DFT results

| Crystal | Space group | measured | Functional | Cell volume per atom [A^3/atom] |
|---|---|---|---|---|
| cubic Al₃Fe₄W | Im3̄m, No. 229 | - | r2SCAN | 11.8 |
| orthorhombic tellurium(IV) oxide (TeO₂) | Ama2, No. 40 | TeO2 (P41212): volume = 14.70 Å³/atom (diffraction) | r2SCAN+rVV10 | 15.2 |